orthorhombic Mo3 Ta1 (space group Immm, orthorhombic), uniaxially strained by -1% along [001]
functional: PBEsol
mean density of states in a window of roughly ±0.2 eV centred on EF: 0.462 states/eV per atom
average band velocity magnitude at EF: 7.638 10⁵ m/s
energy relative to the unstrained structure: 1.520 meV atom⁻¹
σ (uniaxial, tension positive): -2.934 GPa

monoclinic Ag2 Cu1 In2 (space group C2/m, monoclinic), under biaxial strain of +1.5% in the (010) plane
functional: LDA
mean density of states in a window of roughly ±0.2 eV centred on EF: 0.284 states/eV per atom
energy relative to the unstrained structure: 3.935 meV atom⁻¹
average in-plane stress (tensile positive): 2.097 GPa

rhombohedral Ga1 Ni1 O6 Sc2 (space group R3, rhombohedral)
functional: PBEsol+SOC
mean density of states in a window of roughly ±0.2 eV centred on EF: 0.335 states/eV per atom
maximum site-projected spin moment: 0.739 Bohr magnetons
largest orbital moment magnitude on any atom: 0.056 Bohr magnetons

MnFe5CoNi (space group Immm), -3% biaxial strain in the (001) plane
functional: r²SCAN
mean density of states in a window of roughly ±0.2 eV centred on EF: 0.594 states/eV per atom
spin polarization near the Fermi level: -43.91 %
maximum site-projected spin moment: 2.790 Bohr magnetons

Pd4NiCoSn2 (space group Pmmm)
functional: MS1
mean density of states in a window of roughly ±0.2 eV centred on EF: 0.305 states/eV per atom
spin polarization near the Fermi level: -20.54 %
maximum site-projected spin moment: 1.639 Bohr magnetons

hexagonal Au5 Mo1 (space group P-62m, hexagonal)
functional: HISS
mean density of states in a window of roughly ±0.2 eV centred on EF: 0.362 states/eV per atom
spin polarization near the Fermi level: 7.45 %
maximum site-projected spin moment: 1.558 Bohr magnetons

tetragonal In4 Ir1 Rh1 (space group P4/mmm, tetragonal)
functional: HSE06
mean density of states in a window of roughly ±0.2 eV centred on EF: 0.413 states/eV per atom

tetragonal Au2 Cu1 Ga1 (space group P4/mmm, tetragonal), with the lattice vectors of Pt₂CuGa
functional: WC
mean density of states in a window of roughly ±0.2 eV centred on EF: 0.280 states/eV per atom
average band velocity magnitude at EF: 11.08 10⁵ m/s

tetragonal TaRu
functional: WC
mean density of states in a window of roughly ±0.2 eV centred on EF: 1.011 states/eV per atom
average band velocity magnitude at EF: 4.799 10⁵ m/s

hexagonal Ce1 Sn1 (space group P6₃/mmc, hexagonal)
functional: WC
mean density of states in a window of roughly ±0.2 eV centred on EF: 3.693 states/eV per atom
average band velocity magnitude at EF: 0.653 10⁵ m/s

cubic Ca1 Fe1 O6 Sn1 Sr1 (space group F-43m, cubic)
functional: BEEF-vdW
mean density of states in a window of roughly ±0.2 eV centred on EF: 0.192 states/eV per atom
spin polarization near the Fermi level: 52.42 %
maximum site-projected spin moment: 3.255 Bohr magnetons

hexagonal Au2 Pd3 Y3 (space group P-62m, hexagonal)
functional: r²SCAN
mean density of states in a window of roughly ±0.2 eV centred on EF: 0.392 states/eV per atom

monoclinic Ca3 O6 Ta1 (space group C2/m, monoclinic), (100) plane strained biaxially by +4.5%, remaining dimensions unchanged
functional: MS-PBEl
mean density of states in a window of roughly ±0.2 eV centred on EF: 0.862 states/eV per atom

monoclinic La4 P2 Sb1 Te1 (space group P2/m, monoclinic)
functional: LDA
mean density of states in a window of roughly ±0.2 eV centred on EF: 0.302 states/eV per atom

monoclinic Ni1 Pt1 Ti2 (space group P2₁/m, monoclinic)
functional: mBEEF
mean density of states in a window of roughly ±0.2 eV centred on EF: 0.886 states/eV per atom

hexagonal Au3 Ta1 (space group P-6m2, hexagonal)
functional: PBEsol
mean density of states in a window of roughly ±0.2 eV centred on EF: 0.453 states/eV per atom
average band velocity magnitude at EF: 6.096 10⁵ m/s
Voigt–Reuss–Hill shear modulus: 38.58 GPa
modulus of elasticity (Hill average): 108.1 GPa
single-crystal elastic constant C11: 224.6 GPa
single-crystal elastic constant C12: 166.5 GPa

orthorhombic Co1 Cu1 Ru1 Ta1 (space group Pmmm, orthorhombic)
functional: LDA
mean density of states in a window of roughly ±0.2 eV centred on EF: 0.959 states/eV per atom
average band velocity magnitude at EF: 2.316 10⁵ m/s
spin polarization near the Fermi level: -31.60 %
maximum site-projected spin moment: 0.339 Bohr magnetons

WCo4Al (space group F-43m)
functional: PBEsol+SOC
mean density of states in a window of roughly ±0.2 eV centred on EF: 1.323 states/eV per atom
largest orbital moment magnitude on any atom: 0.021 Bohr magnetons

monoclinic Co1 Hf1 Nb1 Si2 (space group C2/m, monoclinic), under biaxial strain of +1.5% in the (010) plane
functional: PBEsol
mean density of states in a window of roughly ±0.2 eV centred on EF: 0.610 states/eV per atom
energy relative to the unstrained structure: 5.937 meV atom⁻¹
average in-plane stress (tensile positive): 4.231 GPa

UAsTe (space group I4/mmm)
functional: PBEsol+SOC
remark: doubtful
mean density of states in a window of roughly ±0.2 eV centred on EF: 1.856 states/eV per atom
maximum site-projected spin moment: 1.390 Bohr magnetons
largest orbital moment magnitude on any atom: 2.133 Bohr magnetons
observed: ordered moment = 1.59 μB (for U, 4.2 K, neutron powder diffraction)

tetragonal Ag2 Ca3 Ga1 (space group P4/mmm, tetragonal), under biaxial strain of +2% in the (100) plane
functional: rev-vdW-DF2
mean density of states in a window of roughly ±0.2 eV centred on EF: 0.615 states/eV per atom

orthorhombic Si3 Sr2 (space group Cmcm, orthorhombic), under biaxial strain of +2.4% in the (001) plane
functional: r2SCAN-L
mean density of states in a window of roughly ±0.2 eV centred on EF: 0.455 states/eV per atom

trigonal S1 Te5 Ti3 (space group P3m1, trigonal)
functional: HSE06+D3(BJ)
mean density of states in a window of roughly ±0.2 eV centred on EF: 0.215 states/eV per atom

tetragonal Ba2 Mo2 O5 P1 (space group P4/mmm, tetragonal)
functional: HSE06
mean density of states in a window of roughly ±0.2 eV centred on EF: 0.199 states/eV per atom
Voigt–Reuss–Hill shear modulus: 93.11 GPa
modulus of elasticity (Hill average): 237.1 GPa
single-crystal elastic constant C11: 298.3 GPa
single-crystal elastic constant C12: 152.8 GPa
single-crystal elastic constant C13: 78.80 GPa

tetragonal Au2 Sb1 Sn1 (space group P4/mmm, tetragonal)
functional: HSE06
mean density of states in a window of roughly ±0.2 eV centred on EF: 0.381 states/eV per atom
average band velocity magnitude at EF: 12.61 10⁵ m/s

Co6BGe2 (space group P-62m)
functional: PBEsol
mean density of states in a window of roughly ±0.2 eV centred on EF: 1.076 states/eV per atom
spin polarization near the Fermi level: -48.07 %
maximum site-projected spin moment: 1.026 Bohr magnetons

tetragonal Ni1 Pt5 Si2 Sn1 (space group I-4m2, tetragonal), with the lattice vectors of Pt₅NiGeSi₂
functional: PBEsol
mean density of states in a window of roughly ±0.2 eV centred on EF: 0.317 states/eV per atom

CrPt5 (space group P4/mmm), +0.5% biaxial strain in the (001) plane
functional: LDA
mean density of states in a window of roughly ±0.2 eV centred on EF: 1.296 states/eV per atom
maximum site-projected spin moment: 0.000 Bohr magnetons

hexagonal Ga3 Ir2 Ru1 Sc3 (space group P-62m, hexagonal)
functional: LAK
remark: doubtful
mean density of states in a window of roughly ±0.2 eV centred on EF: 0.731 states/eV per atom

WAs2 (space group Cmc21), -1% uniaxial strain along [001]
functional: r2SCAN-L
mean density of states in a window of roughly ±0.2 eV centred on EF: 0.200 states/eV per atom

tetragonal Ru1 V7 (space group I4/mmm, tetragonal)
functional: r2SCAN+rVV10
mean density of states in a window of roughly ±0.2 eV centred on EF: 1.072 states/eV per atom

hexagonal Hf4 Mg1 N2 S1 (space group P-6m2, hexagonal)
functional: PBEsol
mean density of states in a window of roughly ±0.2 eV centred on EF: 0.371 states/eV per atom